Computed values

Within strained cells' stresses (r²SCAN), Zn₂CdMg₂Se₅ (#5) (temperature: 900, bands: hse06, carriers: electrons, doping: 19) is found to have a longitudinal (P-wave) modulus fed into AMSET of 83 GPa. Within the Bethe-Salpeter equation (on r²SCAN's bands), Sr3GeO5 (I4cm) is found to have a lowest singlet exciton binding energy from the Bethe–Salpeter equation of 0.404 eV, a polarization-maximized oscillator strength of the lowest bright excitonic transition of 0.3 per nm³, a total oscillator strength of the lowest bright exciton of 0.17 per nm³, an energy spacing from the lowest singlet exciton (S_1) to the first nondark one of 0.000 meV and an energy offset ΔE of the lowest optically bright exciton from the lowest singlet state of 0.000 meV. Pd₂Ti₃ (#123) was studied in DFT (r2SCAN), where its v_F (rms) equals 2.87 10⁵ m/s, its ħω_p,a equals 3.72 eV, its b-axis plasma frequency equals 3.72 eV and its plasma energy along the c direction equals 2.74 eV. Within DFT (r2SCAN), GaInBa₂O₅ (#74) is found to have a net magnetization of 0.0 μB/atom. Within r²SCAN+rVV10, the (001) surface of HoAlGe (Cmcm) is found to have a surface energy of 1.4 J m⁻². Within TASK, TaLiO₂ (#194) is found to have a calculated E_g^dir − E_g (TASK) of 0.00 eV. ZnCu₂GeTeS₃ (#8) was studied in DFT (r2SCAN), where its a-axis lattice thermal conductivity at room temperature (r2SCAN, phonon BTE) equals 7.34 W/m-K, its κ_lat,b (300 K, BTE, r2SCAN) equals 5.88 W/m-K, its κ_L,c(300 K) from DFT (r2SCAN) + phonon BTE equals 6.63 W/m-K, its Λ at κ_cum/κ_L = 0.5 (r2SCAN phonon BTE, 300 K) equals 133.6 nm, its average lattice thermal conductivity κ_L at room temperature without isotope scattering (Boltzmann transport equation, r2SCAN) equals 6.62 W/m-K and its Γ_4ph/Γ_total of heat-carrying phonons (r2SCAN, 300 K) equals 12.5 %. Within DFT (r2SCAN), Ir₈YSr₃ (#160) is found to have a formation enthalpy of -0.5 eV atom⁻¹. Within DFT (r2SCAN), YSbSe₃ (#11) is found to have a r2SCAN electronic dielectric constant of 8.58. Within hybrid DFT (HSE06), YLi₅S₄ (#71) is found to have a calculated minimum direct energy gap of 3.50 eV. Within r²SCAN+rVV10, SnPdMgLi (#216) is found to have an average volume per atom of 17 Å^3/atom. Measurements on it find a volume of 16.54 Å³/atom (diffraction). Within r²SCAN+rVV10, the (10-10) surface of 1T-lithium titanium disulfide (#164) is found to have a surface energy of 0.9 J m⁻².